First-principles data

## TiFeBiSrO6 (Pc)
r2SCAN+U results
calculated band gap: 2.74 eV

## Sr2P2S6 (P21/c)
HSE06 results
calculated band gap: 4.26 eV

## TaMgLaCaO6 (P21)
r²SCAN results
calculated band gap: 4.82 eV

## SrS2C2N2 (C2/c)
HSE06 results
calculated band gap: 5.00 eV

## TaGaSr2O6 (I4/m)
HSE06 results
calculated band gap: 5.69 eV

## Ti2ThO6 (P-31m)
HSE06 results
calculated band gap: 4.86 eV

## scheelite-type YVO4 (I41/a)
r²SCAN results
calculated band gap: 3.18 eV
experimental value: YVO4 (zircon, I41/amd): band gap 3.8 eV (single crystal, optical absorption and reflectance)

## tetragonal RhTi
r²SCAN results
calculated band gap: 0.00 eV
experimental value: RhTi (phase not stated): band gap 0 eV (a metal, no gap)

## NdPbO (P4/nmm)
r2SCAN+rVV10 results
remark: 4f levels left out
calculated band gap: 0.00 eV

## NiLaSb (F-43m)
HSE06 results
calculated band gap: 0.68 eV

## Rb3(CO3)F (R-3c)
evGW0 results
calculated band gap: 7.56 eV

## MnMgLa2Sr2O8 (Pmm2)
HSE06 results
calculated band gap: 3.78 eV

## orthorhombic CdP2
DD-RSH-CAM with spin-orbit coupling results
calculated band gap: 2.16 eV
experimental value: CdP2 (phase not stated): band gap 2.02 eV

## Ruddlesden-Popper TiSr2O4
DD-r2SCANH with spin-orbit coupling results
calculated band gap: 4.31 eV
experimental value: band gap 3.5 eV (powder, UV-Vis against BaSO4)

## Na2ZnSi2O6 (Fdd2)
HSE06 results
calculated band gap: 5.89 eV

## ZnCdSi2As4 (I-4)
HSE06 results
calculated band gap: 1.66 eV